| Formula | Space group | Case | Method | Remark | Result | experiment |
|---|---|---|---|---|---|---|
| Mo₃SSe₅ | Cm | two-dimensional structure, 3 layers | PBE+D3(BJ) | - | theoretical minimum direct energy gap 1.085 eV | - |
| Ta₂W₃CN₄ | P6̄m2 | phosphorus on the carbon site, 1 in 4 | DFT (PBEsol) | - | N(E) within ~0.4 eV of E_F 0.361 states/eV per atom | - |
| lutetium dihydride | - | film with its surfaces parallel to the (111) planes, about 14 Å thick, with I for the outermost H | DFT (PBEsol) | - | work function Φ 3.54 eV | - |
| matlockite-type SrFCl | P4/nmm | (1 0 0) facet, 4.2 Å film | DFT (PBE) | - | E_vac − E_CBM 2.11 eV | - |
| β-gallium sesquiselenide | Cc | - | PBE+D4 | - | theoretical band gap 0.95 eV | band gap 2.04 eV (β, 77 K, indirect, electroabsorption) |
| LiSb (lithium antimonide) | P4/mmm | gallium on the lithium site, 1 in 16 | DFT (LDA) | doubtful | N(E) within ~0.4 eV of E_F 0.363 states/eV per atom | - |
| kotulskite (PdTe) | P63/mmc | (11-20) surface, 6.3 Å film | DFT (PBE) | - | work function Φ 4.63 eV | - |
| ReSb4 | P-1 | (010) surface, 6.5 Å film | DFT (PBEsol) | - | surface energy per unit area 0.56 J/m^2 | - |
| tetragonal tungsten silicide | - | (1 1 0) facet, 20.4 Å film | r2SCAN+SOC | - | work function Φ 4.19 eV | WSi2 (I4/mmm): work function 4.7 eV (300 K) |
| chromium silicon tritelluride | - | two-dimensional structure | DFT (LDA) | - | E_vac − E_CBM 4.71 eV | - |
| Fe3Sn | P63/mmc | (0001) surface, 4.3 Å film | DFT (r2SCAN) | - | theoretical band gap 0.00 eV | - |
| InAlO₃ (indium aluminum oxide) | C2/m | - | DFT (PBEsol) | - | cell parameter a 12.84 Å; lattice constant b 3.175 Å; c-axis lattice parameter 5.927 Å; crystallographic density D_x 5.318 g/cc; average nearest-neighbour interatomic distance 1.848 Å; interaxial angle β in the conventional cell 101.3 ° | - |
| Ga3As2Sb | Imm2 | (010) surface, 12.5 Å film | AM05 | - | theoretical band gap 0.64 eV | - |
| InGaAl2O6 | Cm | - | LAK | - | average electron effective mass 0.32 m0 | - |
| MgZrN₂ (magnesium zirconium nitride) | R3̄m | aluminum on the magnesium site, 1 in 7 | DFT (PBEsol) | - | theoretical max. energy gap near E_F 0.965 eV; theoretical E_LUMO − E_HOMO 0.000 eV | - |
| L21 CrCo₂Al | - | (1 1 0) facet, 8.0 Å film | optB86b-vdW | doubtful | N(E) within ~0.2 eV of E_F 1.151 states/eV per atom; DOS spin polarization near E_F 51.57 %; maximum local spin moment 2.044 μB | - |
| ordered PtS₀.₅Se₁.₅ | Pm | - | rev-vdW-DF2 | - | N(E) within ~0.2 eV of E_F 0.195 states/eV per atom | - |
| InGa₃TeSe₃ | P3m1 | neutral selenium vacancy (site 2 of 3), under -2.4% of biaxial strain in the (0001) plane (on the ordered crystal's own axes), 32-atom cell, from the pure elements | MACE-MPA-0+D3(BJ) (machine-learned potential) | - | formation energy 1.71 eV | - |
| La₂NiS₄ (lanthanum nickel sulfide) | I4/mmm | (1 0 0) facet, 4.7 Å film | PW91 | doubtful: it includes the strain energy of another functional's geometry | surface energy per unit area 0.44 J/m^2 | - |
| Sr2ZnMoO6 | I4/m | V substituting for Mo, 1 in 4 | DFT (PBEsol) | - | maximum local spin moment 0.082 μB | - |
| SnPtS₄ (tin platinum sulfide) | P2/m | two-dimensional structure, 2 layers | DFT (LDA) | - | ionisation energy 6.11 eV | - |
| Li₃Ga₂ intermetallic | R3̄m | - | DFT (PBE) | - | V/N 15.5 A^3/atom | volume 15.30 Å³/atom (diffraction) |
| niobium diarsenide | C2/m | (1 0 0) facet, 16.2 Å film | DFT (PBEsol) | doubtful: it includes the strain energy of another functional's geometry | surface energy per unit area 1.66 J/m^2 | - |
| alpha-MoB2 | P6/mmm | (11-20) surface, 13.6 Å film | PET-MAD-S 1.6 (machine-learned potential) | - | surface energy per unit area 1.97 J/m^2 | - |